Calculated properties

With PBE+D3(BJ), we obtain for a 2D sheet of ε-gallium(II) selenide (4 monolayers) an electron affinity of 4.08 eV. In experiments on GaSe (phase not stated), the electron affinity is 3.35 eV.

Calculations on a 2D sheet of S1 Se1 Sn1 with PBE+D3(BJ) (remark: doubtful) yield an electron affinity of 5.03 eV.

Calculations on a 2D sheet of CrSiTe3 (chromium silicon tritelluride) (space group R-3, No. 148) (2 monolayers) with DFT-LDA yield an electron affinity of 4.76 eV.

Calculations on a (11-20) slab of Al3 In1 N4 (space group P3m1, No. 156) (thickness t = 4.8 Å) with DFT (PBEsol) yield an electron affinity of 4.16 eV.

Calculations on a 2D sheet of In3 S1 Se2 with DFT (PBEsol) yield an electron affinity of 4.36 eV.

With DFT (PBEsol), we obtain for the (11-20) surface of Cd2STe (space group P3m1) (6.5 Å film) an electron affinity of 3.89 eV.

Calculations on the (110) surface of LaLuN2 (space group P4/mmm) (12.4 Å film) with DFT-LDA (remark: doubtful: the k-points may have missed a band edge, or a crossing of bands) yield an electron affinity of 2.79 eV.

Calculations on a sheet of InSe with DFT (PBE) yield an electron affinity of 4.50 eV.

Calculations on a (110) slab of Au2 K1 Rb1 (space group Fm-3m, No. 225) (thickness t = 8.7 Å) with HSE06 hybrid DFT yield an electron affinity of 2.73 eV.

With DFT (PBEsol), we obtain for a (001) slab of Ag4 O4 W1 (space group I4/mmm, No. 139) (thickness t = 9.7 Å) an electron affinity of 3.92 eV.

With PW91, we obtain for the (111) surface of vacancy-ordered double perovskite K2PtBr6 (space group Fm-3m) (12.2 Å film) an electron affinity of 5.06 eV.

With DFT-LDA, we obtain for a 2D sheet of O2 Pt1 Zn1 (space group P4/nmm, No. 129) (2 monolayers) an electron affinity of 5.33 eV.

Calculations on a (010) slab of HfZrO4 (hafnium zirconate) (space group P2_1/m, No. 11) (thickness t = 5.4 Å) with HSE06@PBE yield an electron affinity of 2.21 eV.

Calculations on a (100) slab of As1 In3 P1 Sb1 (space group Imm2, No. 44) (thickness t = 8.6 Å) with r2SCAN meta-GGA yield an electron affinity of 3.85 eV.

Calculations on a (010) slab of Nb2O5 (niobia) (space group Pmmn, No. 59) (thickness t = 6.4 Å) with HSE06@PBE yield an electron affinity of 3.17 eV. Measurements on Nb2O5 (phase not stated) find an electron affinity of 4.25 eV (from conduction band minimum versus vacuum).

With r2SCAN+D4, we obtain for a (100) thin film of Al5 As2 P3 (roughly 8 Å in thickness, a {110} face of the cubic parent, outermost arsenic substituted with antimony) an electron affinity of 4.17 eV.

Calculations on a (110) slab of ZnO (zinc(II) oxide) (space group F-43m, No. 216) (thickness t = 6.5 Å) with HSE06@PBE yield an electron affinity of 4.58 eV. Measurements on ZnO (P63mc) find an electron affinity of 4.2 eV (approximate).

Calculations on a (010) slab of baddeleyite-type TaNO (thickness t = 5.1 Å) with HSE06@PBE yield an electron affinity of 2.33 eV.

Calculations on a 2D sheet of Bi1 Sb3 Se4 Te2 with HSE06@PBE yield an electron affinity of 4.42 eV.

Calculations on a 2D sheet of Hf1 S4 Zr1 (space group C2/m, No. 12) (3 monolayers) with HSE06@PBE yield an electron affinity of 4.94 eV.

Calculations on a (11-20) slab of Mg1 Se2 Zn1 (space group P3m1, No. 156) (thickness t = 6.1 Å) with HSE06@PBE yield an electron affinity of 3.15 eV.

Calculations on a 2D sheet of alpha-tin(II) selenide (2 monolayers) with DFT-LDA yield an electron affinity of 3.81 eV. Experimentally, SnSe (orthorhombic (GeS-type, Pnma)) has an electron affinity of 4.03 eV ((100) face, photoemission plus optical absorption).

With r2SCAN meta-GGA, we obtain for a (010) slab of As1 Ga2 In1 P2 (space group Cm, No. 8) (thickness t = 4.0 Å) an electron affinity of 3.56 eV.

With r2SCAN meta-GGA, we obtain for the (010) surface of příbramite (CuSbSe2) (space group Pnma) (10.1 Å film) an electron affinity of 4.45 eV. Experiment gives CuSbSe2 (Pnma) an electron affinity of 3.84 eV (hydrazine solution-processed film, from valence band edge plus gap).